Simulation summary

platinum diarsenide [#15]
functional: DFT (PBEsol)
remark: doubtful
hole mass (harmonic mean over directions): 0.962 m_e

sodium hexafluoroantimonate [#225]
functional: DFT (PBEsol)
remark: doubtful
hole mass (harmonic mean over directions): 5.106 m_e

HfZrO4 [P21/m], +0.8% biaxial strain in the (001) plane
functional: DFT (PBEsol)
hole mass (harmonic mean over directions): 1.186 m_e
energy relative to the unstrained cell: 1.104 meV/atom
mean in-plane stress, positive in tension: 2.323 GPa

Sr4ZrSn3O12 [#47], at 2 GPa
functional: DFT (PBE)
remark: doubtful
hole mass (harmonic mean over directions): 1.126 m_e

Cs4MgAs2Cl12 [#166]
functional: DFT (PBEsol)
hole mass (harmonic mean over directions): 1.838 m_e

In2AlPSb2 [I-4m2]
functional: DFT-LDA
remark: doubtful: the gap is so narrow that the bands may be inverted
hole mass (harmonic mean over directions): 0.066 m_e

LaLuSi2O7 [C2], +4.5% shear strain between [100] and [010]
functional: DFT (r2SCAN)
remark: doubtful
hole mass (harmonic mean over directions): 1.978 m_e

aluminum niobate [#115], at 10 GPa
functional: DFT (PBEsol)
remark: doubtful
hole mass (harmonic mean over directions): 1.081 m_e

bismuth bromide [#162]
functional: DFT-LDA
hole mass (harmonic mean over directions): 1.213 m_e

InGaAlP3 [#44], +3% biaxial strain in the (001) plane, other dimensions held
functional: DFT (r2SCAN)
hole mass (harmonic mean over directions): 0.252 m_e

Y3Al4N7 [C2/m]
functional: DFT (PBE)
hole mass (harmonic mean over directions): 0.607 m_e

LaAs3O9 [C2221]
functional: DFT (PBEsol)
hole mass (harmonic mean over directions): 2.553 m_e

In2GeSiO7 [#8], +2% biaxial strain in the (010) plane
functional: DFT (r2SCAN)
remark: doubtful
hole mass (harmonic mean over directions): 2.133 m_e

BaLi2Se2 [#139]
functional: DFT-LDA
hole mass (harmonic mean over directions): 0.510 m_e
shear modulus (Hill average): 27.75 GPa
Young's modulus (Hill average): 68.98 GPa
elastic constant C11: 96.42 GPa
elastic constant C12: 13.83 GPa

KLaZr2O6 [#25]
functional: DFT (PBEsol)
remark: doubtful
hole mass (harmonic mean over directions): 2.056 m_e

CsBa2PI2 [#187]
functional: RPBE
remark: doubtful
hole mass (harmonic mean over directions): 2.129 m_e

rutile SnO2 [P42/mnm], +0.5% biaxial strain in the (001) plane
functional: LAK
hole mass (harmonic mean over directions): 1.511 m_e

LuGaYN3 [#44], at 6 GPa
functional: DFT (PBE)
hole mass (harmonic mean over directions): 0.472 m_e

MgCd3S2Se2 [Cm], -1% biaxial strain in the (001) plane
functional: DFT (r2SCAN)
hole mass (harmonic mean over directions): 0.353 m_e

WMoS2Se2 [#6], +3% biaxial strain in the (001) plane, other dimensions held
functional: DFT-LDA
hole mass (harmonic mean over directions): 0.723 m_e

Ba2TiPbO6 [Amm2], +3% biaxial strain in the (001) plane, other dimensions held
functional: LDA+U
hole mass (harmonic mean over directions): 1.214 m_e
energy relative to the unstrained cell: 24.02 meV/atom
mean in-plane stress, positive in tension: 8.498 GPa

In3Ga5Se6S2 [#156], +2% biaxial strain in the (0001) plane, other dimensions held
functional: rev-vdW-DF2
remark: doubtful: the gap is so narrow that the bands may be inverted
hole mass (harmonic mean over directions): 0.135 m_e

MgAl4HfN6 [#8]
functional: DFT (PBEsol)
remark: doubtful: the k-points may have missed a band edge, or a crossing of bands
hole mass (harmonic mean over directions): 1.633 m_e

rhombohedral LaFeO3 [R-3c], at 4 GPa
functional: DFT (PBEsol)
hole mass (harmonic mean over directions): 0.483 m_e
largest spin moment on one atom: 3.622 μB
measured: LaFeO3 (Pnma) at ambient pressure: ordered moment = 4.65 μB (for Fe, 43 K, neutron powder diffraction)

GdGa2AlO6 [Cm]
functional: DFT (PBEsol)
remark: doubtful
hole mass (harmonic mean over directions): 2.304 m_e

YAl3O6 [#146]
functional: mBJ
remark: doubtful
hole mass (harmonic mean over directions): 1.317 m_e

LaScTa2O8 [#3]
functional: DFT (r2SCAN)
remark: doubtful
hole mass (harmonic mean over directions): 2.916 m_e

In3GaSe4 [#156], -0.75% uniaxial strain along [1-100]
functional: PBE+D3(BJ)
hole mass (harmonic mean over directions): 0.132 m_e
energy relative to the unstrained cell: 0.310 meV/atom
uniaxial stress, positive in tension: -0.451 GPa

Y2InGaO6 [#187], +3.6% shear strain between [11-20] and [0001]
functional: DFT-LDA
hole mass (harmonic mean over directions): 1.203 m_e

InGaAlAs3 [#8]
functional: DFT (PBEsol)
hole mass (harmonic mean over directions): 0.093 m_e
shear modulus (Hill average): 35.55 GPa
Young's modulus (Hill average): 90.25 GPa
Poisson's ratio (Hill average): 0.270
Vickers hardness (empirical estimate): 5.368 GPa

Al5As4Sb [#160]
functional: DFT (PBEsol)
hole mass (harmonic mean over directions): 0.254 m_e

Ge3SiO8 [#3]
functional: DFT (r2SCAN)
remark: doubtful
hole mass (harmonic mean over directions): 1.041 m_e